intermetallic Co3Ni (#166); r2SCAN; m(Ni): 0.77 μ_B
sodium iron aluminum oxide (Na4FeAl3O8) (#1); r2SCAN+U; m(Fe): 3.79 μ_B
Ti12AgIn3 (P4/mmm); r2SCAN; m(Ag): 0.06 μ_B
thallium uranium telluride (Tl4UTe5) (#87); r2SCAN+rVV10; m(U): 2.09 μ_B
LiPa2UO8 (F222); r2SCAN; m(U): 0.87 μ_B
thallium plutonium bromide (Tl3Pu2Br8) (#12); r2SCAN+rVV10; m(Pu): 5.16 μ_B
CoFe3V2(PO4)6 (#1); r2SCAN+U; m(Co): -3.01 μ_B
strontium palladium rhodium oxide (SrPd3Rh4O12) (#204); r2SCAN; m(Pd): 0.08 μ_B; m(Rh): 0.20 μ_B; m(O): 0.07 μ_B
USbTe (P4/nmm); r2SCAN+rVV10; m(U): 2.60 μ_B; m(Sb): -0.05 μ_B; m(Te): -0.07 μ_B; vs measured: ordered moment = 1.93 μB (tetragonal P4/nmm, single crystal, for U, magnetization)
K2Co(C2O4)2·6H2O (#14); r2SCAN+U+rVV10; m(Co): 2.63 μ_B
NiMn2Fe3(PO4)6 (#1); r2SCAN+U; m(Ni): 1.32 μ_B
cesium barium neptunium oxide (CsBaNpO4) (#107); r2SCAN; m(Np): 1.72 μ_B
indium titanium chloride (In3TiCl6) (#14); r2SCAN+U+rVV10; m(Ti): 0.83 μ_B
manganese cobalt gallium silicide (Mn4Co8GaSi3) (#166); r2SCAN; m(Ga): -0.07 μ_B
intermetallic Hf2MnPd9 (#123); r2SCAN; m(Mn): 4.25 μ_B
Ti2Sn(PO4)3 (#167); r2SCAN+U; m(Ti): 0.38 μ_B
LiCa2PuO6 (P21/c); r2SCAN; m(Pu): 1.14 μ_B
C36H34N2NiO6 (#2); r2SCAN+rVV10; m(Ni): 1.64 μ_B
rubidium cerium chloride (RbCe2Cl6) (#15); r2SCAN+U; m(Ce): 1.34 μ_B
Tl2NpO2Cl4 (#12); r2SCAN+U; m(Np): 0.81 μ_B; m(O): -0.04 μ_B
Y2Ni2Pt5Zn (P4/mbm); r2SCAN; m(Ni): 0.28 μ_B
Zr6Zn6N (Fd-3m); r2SCAN; m(Zr): 0.07 μ_B
intermetallic Sc12Co6Rh (#204); r2SCAN; m(Sc): -0.14 μ_B; m(Co): 0.77 μ_B; m(Rh): 0.05 μ_B
Zr2CrCoIr2Al2 (#115); r2SCAN; m(Zr): -0.04 μ_B; m(Cr): 3.05 μ_B; m(Co): -1.64 μ_B; m(Al): -0.03 μ_B